{"formula": "Dy4NiIn intermetallic", "sg": "#216", "xc": "r2SCAN", "remark": "4f levels left out", "calculated band gap [eV]": 0.00}
{"formula": "hafnium tungsten nitride (HfW3N4)", "sg": "#221", "xc": "r2SCAN", "calculated band gap [eV]": 0.00}
{"formula": "Ca7Sb3N2", "sg": "#139", "xc": "r2SCAN+rVV10", "calculated band gap [eV]": 0.00}
{"formula": "barium platinum arsenide (BaPt2As2)", "sg": "#139", "xc": "r2SCAN", "calculated band gap [eV]": 0.00}
{"formula": "strontium orthoplumbate (Sr2PbO4)", "sg": "#55", "xc": "DD-r2SCANH with spin-orbit coupling", "calculated band gap [eV]": 3.47, "experiment": "optical gap 1.75 eV (roughly, at room temperature, by diffuse reflectance, on a powder)"}
{"formula": "Ba9Sc2Si6O24", "sg": "R-3", "xc": "HSE06", "calculated band gap [eV]": 6.20}
{"formula": "lanthanum cadmium arsenide (LaCd3As3)", "sg": "#194", "xc": "HSE06", "calculated band gap [eV]": 0.93}
{"formula": "niobium vanadium phosphide (NbV2P)", "sg": "#63", "xc": "r2SCAN", "calculated band gap [eV]": 0.00}
{"formula": "wurtzite ZnO", "sg": "P63mc", "xc": "HSE06", "calculated band gap [eV]": 2.55, "experiment": "band gap 3.2 eV (bulk)"}
{"formula": "T-type ytterbium(III) sulfide", "xc": "HSE06", "calculated band gap [eV]": 1.95, "experiment": "Yb2S3 (cubic): band gap 2.38 eV"}
{"formula": "NaCl-type strontium selenide", "xc": "r2SCAN", "calculated band gap [eV]": 2.67, "experiment": "optical gap 3.73 eV (NaCl type, 300 K, absorption edge)"}
{"formula": "titanium niobium carbide (TiNb5C6)", "sg": "#12", "xc": "r2SCAN", "calculated band gap [eV]": 0.00}